{"compound": "SrCd2Sb2", "space_group": "P-3m1", "method": "rVV10", "unit-cell parameter a [angstrom]": 4.817, "c lattice constant [angstrom]": 7.883, "experimental value": "a = 4.709, c = 7.822 Å (diffraction)"}
{"compound": "rock-salt europium monoselenide", "method": "BEEF-vdW", "unit-cell parameter a [angstrom]": 6.218, "experimental value": "a = 6.191 Å"}
{"compound": "Bi4GeTe7", "space_group": "P-3m1", "method": "optB88-vdW", "unit-cell parameter a [angstrom]": 4.418, "c lattice constant [angstrom]": 24.320, "experimental value": "a = 4.353, c = 23.939 Å (300 K, powder XRD)"}
{"compound": "Pb2Nb2O3(SeO3)4", "space_group": "C2/c", "method": "optB88-vdW", "unit-cell parameter a [angstrom]": 26.803, "lattice constant b [angstrom]": 7.042, "c lattice constant [angstrom]": 7.714, "lattice parameter β [degrees]": 94.03}
{"compound": "Bi6Cu3S10I", "space_group": "Pnma", "method": "rev-vdW-DF2", "unit-cell parameter a [angstrom]": 17.495, "lattice constant b [angstrom]": 4.000, "c lattice constant [angstrom]": 27.335, "experimental value": "a = 17.476, b = 4.008, c = 27.391 Å (296 K, diffraction, on the paper's own axes)"}
{"compound": "rock-salt hafnium(III) nitride", "method": "vdW-DF3-opt2", "unit-cell parameter a [angstrom]": 4.522, "experimental value": "a = 4.52 Å (fcc)"}
{"compound": "La4FeSb2S10", "space_group": "Pbcm", "method": "DFT (PBE)", "unit-cell parameter a [angstrom]": 15.163, "lattice constant b [angstrom]": 7.661, "c lattice constant [angstrom]": 13.251, "experimental value": "a = 15.066, b = 7.59, c = 13.341 Å (293 K, diffraction, on the paper's own axes)"}
{"compound": "NaCl-type gadolinium monoarsenide", "method": "hybrid DFT (HSE06)", "unit-cell parameter a [angstrom]": 5.887, "experimental value": "a = 5.862 Å (298 K)"}
{"compound": "Pb7Bi4Se13", "space_group": "C2/m", "method": "r²SCAN+D3", "unit-cell parameter a [angstrom]": 14.076, "lattice constant b [angstrom]": 4.228, "c lattice constant [angstrom]": 23.662, "lattice parameter β [degrees]": 96.78, "experimental value": "a = 13.991, b = 4.262, c = 23.432 Å (300 K, on the paper's own axes)"}
{"compound": "tetragonal titanium dodecaberyllide", "method": "BLYP", "unit-cell parameter a [angstrom]": 7.335, "c lattice constant [angstrom]": 4.166, "experimental value": "a = 7.35 Å (Mn12Th type)"}
{"compound": "mercury thiochromite", "space_group": "Fd-3m", "method": "HSEsol", "unit-cell parameter a [angstrom]": 10.181, "experimental value": "a = 10.235 Å (spinel)"}
{"compound": "SrGeO3", "space_group": "Pm-3m", "method": "r²SCAN+D4", "unit-cell parameter a [angstrom]": 3.795}
{"compound": "uranium diboride", "space_group": "P6/mmm", "method": "HSE06+D3", "unit-cell parameter a [angstrom]": 3.040, "c lattice constant [angstrom]": 3.972, "experimental value": "a = 3.134, c = 3.986 Å (C32, U-rich)"}
{"compound": "galaxite (manganese(II) aluminate)", "method": "B3LYP", "unit-cell parameter a [angstrom]": 8.243, "experimental value": "a = 8.225 Å (spinel, 6% Mn on B site, X-ray diffraction)"}
{"compound": "full-Heusler Ru2TiGe", "method": "RPBE", "unit-cell parameter a [angstrom]": 6.116, "experimental value": "a = 6.034 Å (polycrystal, 300 K, powder X-ray diffraction)"}
{"compound": "rock-salt EuS", "space_group": "Fm-3m", "method": "hybrid DFT (HSE06)", "unit-cell parameter a [angstrom]": 5.974, "experimental value": "a = 5.969 Å (rock salt)"}